Task: estimate the DFT-LDA result for B<sub>6</sub>N<sub>5</sub>As (R32).
Answer: theoretical minimum direct band gap 1.631 eV

Q: What does GGA-PBE give for a two-dimensional (2D) nanosheet of WTe<sub>2</sub>?
A: The theoretical minimum direct band gap is 1.048 eV.

Task: estimate the r²SCAN result for Cs2LiSbI6 (Fm-3m) (+1.5% biaxial strain in the (001) plane).
Answer: theoretical minimum direct band gap 2.405 eV

Q: What does HSE06@PBE give for a sheet of MoTe2?
A: The theoretical minimum direct band gap is 1.606 eV.

In the lab, WSe2 (P63/mmc) shows a smallest direct gap of 1.69 eV (as the energy of the A exciton, extrapolated to 0 K, by reflectance contrast spectroscopy, on a flake 20 nm thick).
Q: What does PBE0@PBE give for 2H-WSe<sub>2</sub> (-3% biaxial strain in the (0001) plane)?
A: The theoretical minimum direct band gap is 2.833 eV.

Q: What does PBE0@PBE give for Na<sub>2</sub>BaMgPNO<sub>8</sub> (P3) (+3.6% uniaxial strain along [11-20], other dimensions held)?
A: The theoretical minimum direct band gap is 7.043 eV.

In experiments on unstrained ZnO (hexagonal, P63mc), the band gap is 3.3 eV.
Task: estimate the HSE06@PBE result for wurtzite ZnO (P63mc) (+1% uniaxial strain along [0001]).
Answer: theoretical minimum direct band gap 2.419 eV

Task: estimate the PBE0 result for Ti<sub>3</sub>Se<sub>2</sub>O<sub>4</sub> (C2) (+3% biaxial strain in the (001) plane, other dimensions held).
Answer: theoretical minimum direct band gap 2.995 eV

Task: estimate the GW (G₀W₀@PBEsol) result for OsGe (P213) (on the lattice of OsSi).
Answer: theoretical minimum direct band gap 0.635 eV

Task: estimate the HSE result for B3 TiC.
Answer: theoretical minimum direct band gap 1.182 eV

Task: estimate the GGA-PBEsol result for KNbO3 (Pm-3m) (+2.25% shear strain between [001] and [110]).
Answer: theoretical minimum direct band gap 2.112 eV

Q: What does GGA-PBEsol give for MgZnSe<sub>2</sub> (P3m1)?
A: The theoretical minimum direct band gap is 1.591 eV.